Computed values

crystal  symmetry  system  method  remark  result  experiment
ordered In<sub>0.5</sub>Al<sub>0.5</sub>N  P3m1, #156  biaxially strained by +0.5% in the (0001) plane  GGA-PBE  doubtful  ε<sub>∞</sub> (isotropic average) 6.393; orientationally averaged refractive index in the long-wavelength limit 2.528  -
Cd<sub>2</sub>ZnS<sub>2</sub>Se  Imm2, #44  (010) plane strained biaxially by -2.4%, remaining dimensions unchanged  GGA-PBE  doubtful  ε<sub>∞</sub> (isotropic average) 6.634; orientationally averaged refractive index in the long-wavelength limit 2.576  -
β-NaFeO2-type MgSiN<sub>2</sub>  -  biaxially strained by +2.4% in the (010) plane  r2SCAN+D3(BJ)-ATM  -  ε<sub>∞</sub> (isotropic average) 4.123  -
ordered Cd<sub>0.5</sub>Zn<sub>0.5</sub>Se  P-4m2, #115  -  GGA-PBEsol  doubtful  ε<sub>∞</sub> (isotropic average) 7.829  -
cubic BAs  F-43m  -  r²SCAN  -  ε<sub>∞</sub> (isotropic average) 9.318; orientationally averaged refractive index in the long-wavelength limit 3.053; n<sub>e</sub> − n<sub>o</sub> 0.000  refractive index 3.29 (at 657 nm, Fabry-Perot interference)
AlN  F-43m  -  LDA  -  ε<sub>∞</sub> (isotropic average) 4.559; orientationally averaged refractive index in the long-wavelength limit 2.135; n<sub>e</sub> − n<sub>o</sub> 0.000  electronic permittivity 4.2 (zinc blende); AlN (wurtzite, P63mc): refractive index 2.25 (at 400 nm)
Ca<sub>3</sub>PCl<sub>3</sub>  Pm-3m, #221  -  GGA-PBE  -  ε<sub>∞</sub> (isotropic average) 4.519; orientationally averaged refractive index in the long-wavelength limit 2.126; n<sub>e</sub> − n<sub>o</sub> 0.000  -
ZrTiCo2Sb2  P-4m2  -  r²SCAN  doubtful  ε<sub>∞</sub> (isotropic average) 17.92; orientationally averaged refractive index in the long-wavelength limit 4.234  -
H4MgO2BrCl  Cm  -  PBE+U  -  ε<sub>∞</sub> (isotropic average) 2.573; orientationally averaged refractive index in the long-wavelength limit 1.604  -
CsCl  Fm-3m  on the lattice of RbCl  PBE+D3(BJ)  -  ε<sub>∞</sub> (isotropic average) 2.677; orientationally averaged refractive index in the long-wavelength limit 1.636; n<sub>e</sub> − n<sub>o</sub> 0.000  unstrained CsCl (Pm-3m): electronic permittivity 2.67, refractive index 1.64 (at 589.3 nm)
ordered In<sub>0.5</sub>Ga<sub>0.5</sub>S  P-6m2, #187  -  PBE+D3(BJ)  doubtful  ε<sub>∞</sub> (isotropic average) 6.812; orientationally averaged refractive index in the long-wavelength limit 2.610  -
Sc<sub>2</sub>InN<sub>3</sub>  P-3m1, #164  -1% axial strain in the [0001] direction  r2SCAN+D3(BJ)  -  ε<sub>∞</sub> (isotropic average) 8.359; orientationally averaged refractive index in the long-wavelength limit 2.891; n<sub>e</sub> − n<sub>o</sub> -0.068  -
tetragonal PbTiO3  P4mm  +1.6% biaxial strain in the (001) plane  GGA-PBE  -  ε<sub>∞</sub> (isotropic average) 7.296; orientationally averaged refractive index in the long-wavelength limit 2.701  unstrained PbTiO3 (P4mm): electronic permittivity 6.25; unstrained PbTiO3 (tetragonal, P4mm): refractive index 2.75 (at 589 nm)
HfTiZr<sub>2</sub>S<sub>8</sub>  I-42m, #121  -  GGA-PBE  doubtful  ε<sub>∞</sub> (isotropic average) 13.62; orientationally averaged refractive index in the long-wavelength limit 3.691  -
Li<sub>3</sub>Bi  P6<sub>3</sub>/mmc, #194  -1.6% axial strain in the [0001] direction  GGA-PBE  doubtful  ε<sub>∞</sub> (isotropic average) 10.14; orientationally averaged refractive index in the long-wavelength limit 3.184  -
rock-salt CaS  Fm-3m, #225  -  GGA-PBE  -  ε<sub>∞</sub> (isotropic average) 4.991; orientationally averaged refractive index in the long-wavelength limit 2.234; n<sub>e</sub> − n<sub>o</sub> 0.000  -
Ba2AlTaO6  P4/mmm  -  GGA-PBEsol  doubtful  ε<sub>∞</sub> (isotropic average) 4.989; orientationally averaged refractive index in the long-wavelength limit 2.234  -
ScInGaN<sub>3</sub>  P3m1, #156  +2.25% axial strain in the [1-100] direction  GGA-PBE  doubtful  ε<sub>∞</sub> (isotropic average) 7.647; orientationally averaged refractive index in the long-wavelength limit 2.765  -
K<sub>4</sub>CdP<sub>2</sub>  R-3m, #166  +1% axial strain in the [0001] direction  LDA  doubtful  ε<sub>∞</sub> (isotropic average) 5.084; orientationally averaged refractive index in the long-wavelength limit 2.255  -
BiGaS<sub>3</sub>  R3c, #161  -  GGA-PBEsol  doubtful  ε<sub>∞</sub> (isotropic average) 13.35; orientationally averaged refractive index in the long-wavelength limit 3.654  -
Sc3InN4  Pmmm  +4.5% shear strain between [100] and [010]  GGA-PBE  doubtful  ε<sub>∞</sub> (isotropic average) 10.57; orientationally averaged refractive index in the long-wavelength limit 3.251  -
zinc-blende GaN  F-43m  at 3 GPa  GGA-PBE  -  ε<sub>∞</sub> (isotropic average) 6.005  GaN (zinc blende, F-43m) at ambient pressure: electronic permittivity 5.35 (single crystal, 300 K)
t-Se  -  (0001) plane strained biaxially by +1%, remaining dimensions unchanged  PBE+D3(BJ)  doubtful  ε<sub>∞</sub> (isotropic average) 20.37; orientationally averaged refractive index in the long-wavelength limit 4.513  unstrained Se (P3121): refractive index 2.79 (single crystal, at 1060 nm, in the basal plane, 293 K); unstrained Se (gray (trigonal), P3121): electronic permittivity 7 (in the basal plane, high frequency)
ordered Hf<sub>0.5</sub>Zr<sub>0.5</sub>O<sub>2</sub>  P-4m2, #115  applied [001]–[110] shear of +3.6%  LDA  -  ε<sub>∞</sub> (isotropic average) 5.300  -
CsCuSe<sub>2</sub>  Cmcm, #63  -  GGA-PBEsol  doubtful  ε<sub>∞</sub> (isotropic average) 6.918; orientationally averaged refractive index in the long-wavelength limit 2.630  -
ordered CdS<sub>0.5</sub>Se<sub>0.5</sub>  Pmn2<sub>1</sub>, #31  -  r²SCAN  doubtful  ε<sub>∞</sub> (isotropic average) 5.908; orientationally averaged refractive index in the long-wavelength limit 2.431  CdS0.5Se0.5 (alloy, P63mc): refractive index 2.35 (film, transmission)
Ga<sub>2</sub>AlPAs<sub>2</sub>  P3m1, #156  +1.2% axial strain in the [0001] direction  GGA-PBE  doubtful  ε<sub>∞</sub> (isotropic average) 11.64  -
ZnS  F-43m  on the lattice of ZnSe  GGA-PBEsol  -  ε<sub>∞</sub> (isotropic average) 6.291; orientationally averaged refractive index in the long-wavelength limit 2.508; n<sub>e</sub> − n<sub>o</sub> 0.000  unstrained ZnS (sphalerite, F-43m): refractive index 2.35 (at 589 nm); unstrained ZnS (wurtzite, P63mc): size of the birefringence 0.004 (single crystal, at 1400 nm); unstrained ZnS (zincblende, F-43m): electronic permittivity 5
ordered MoSe<sub>1.5</sub>Te<sub>0.5</sub>  P3m1, #156  biaxially strained by +0.5% in the (0001) plane  PBE+D3(BJ)  doubtful  ε<sub>∞</sub> (isotropic average) 15.65; orientationally averaged refractive index in the long-wavelength limit 3.957  -
alpha-quartz SiO<sub>2</sub>  -  biaxially strained by -3% in the (0001) plane  LDA  -  ε<sub>∞</sub> (isotropic average) 2.577; orientationally averaged refractive index in the long-wavelength limit 1.605; n<sub>e</sub> − n<sub>o</sub> 0.022  unstrained SiO2 (quartz (amethyst), P3121): size of the birefringence 0.009 (single crystal); unstrained SiO2 (quartz, P3121): refractive index 1.544 (optical frequencies); unstrained SiO2 (α-quartz, P3121): electronic permittivity 2.4
TiGeO4  Cmmm  -  GGA-PBEsol  doubtful  ε<sub>∞</sub> (isotropic average) 5.975  -
RbPF6  R-3  -  LDA  -  ε<sub>∞</sub> (isotropic average) 1.953; orientationally averaged refractive index in the long-wavelength limit 1.397; n<sub>e</sub> − n<sub>o</sub> 0.013  -